Formula, Space group, Case, Functional, Remark, Calculated smallest direct gap [eV], lab value
trigonal LiLaS2, #164, lattice fixed to that of LiYS2, DFT-HSE06, -, 2.587, -
monoclinic Cs2NaInI4, #10, "(001) biaxial strain, ε = +1%", DFT-HSE06, -, 3.617, -
BaGeS2, Pm, -, HSEsol, -, 1.562, -
trigonal In4PSb3, #156, -, r2SCAN+SOC, doubtful: the gap is so narrow that the bands may be crossed or inverted, 0.049, -
B1 YN, -, under uniaxial strain of +1.5% in the [001] direction, QSGW, -, 1.857, "unstrained YN (Fm-3m): smallest direct gap = 1.45 eV (powder, optical absorption edge)"
tetragonal Cd2SnGeP4, #82, -, SCAN0, -, 2.326, -
YBiO2I2, P4mm, "+3% biaxial strain in the (001) plane, other dimensions held", rVV10, -, 1.727, -
tetragonal SnSi2, #119, "(001) biaxial strain, ε = +2%", B3LYP, -, 1.347, -
Mg3ZnO4, Cmmm, at 6 GPa, MS-B86bl, -, 3.797, -
trigonal Hf2PtSe6, #164, -, HSE06+D3(BJ), -, 1.465, -
rhombohedral SiGe, #166, -, HSE03, -, 1.139, -
rhombohedral PdPbF6, #148, "(0001) biaxial strain, ε = +1%", GW (G0W0 from HSE06), -, 5.653, -
trigonal LiInO2, #156, -, B1WC, -, 3.824, -
trigonal ZrTi2Ni3Si3, #156, -, DFT-HSE06, -, 1.430, -
Ba3GeO5, P-43m, -, DFT-HSE06, -, 3.877, -
orthorhombic PbO, #31, -, r2SCAN+rVV10, -, 2.250, "PbO (P4/nmm): smallest direct gap = 2.84 eV (300 K, optical absorption)"
monoclinic InB3Sb4, #8, -, HISS, doubtful, 0.398, -
cubic MgZn3S4, #215, -, DD-RSH-CAM, -, 4.314, "Zn0.75Mg0.25S (alloy, P63mc): band gap = 3.95 eV (film, 300 K, optical transmission)"
Ba2H3Br, P-3m1, -, PBE0, -, 4.111, -
In2GaAlAs4, Cm, -, DFT-HSE06, -, 0.924, -
trigonal CaBePH, #156, -, DFT-HSE06, -, 3.072, -
Li2MgCdN2, R3m, -, DFT-PBEsol, -, 0.459, -
trigonal CdS, #152, -, DFT-r2SCAN, -, 1.627, "CdS (greenockite, P63mc): band gap = 2.4 eV"
orthorhombic CaMgSn2O6, #44, -, DFT-HSE06, -, 3.642, -
SrCaO4, C2, +1.5% biaxial strain in the (001) plane, DFT (LDA), -, 3.383, -
B3 MgTe, -, -, vdW-DF-cx, -, 2.453, band gap = 3.5 eV (quoted in the Experimental column of Table 1)
rhombohedral LiAgTa2S6, #146, -, mTASK, -, 1.478, -
tetragonal MgZnSSe, #115, "(001) biaxial strain, ε = +3%", r2SCAN0, -, 4.050, -
Hf2TiSiC4, P3m1, -, DD-RSH-CAM, -, 1.719, -
rhombohedral La2O3, #148, -, DFT-HSE06, -, 5.228, "La2O3 (C-form, Ia-3): optical gap = 5.6 eV (film, onset of strong absorption, UV absorption edge)"
monoclinic AuPS2, #6, "(100) biaxial strain, ε = +2%", r2SCAN+D4, -, 0.902, -
orthorhombic Bi4Se3O4, #38, "(010) biaxial strain, ε = -3.6%", DFT-r2SCAN, -, 1.438, -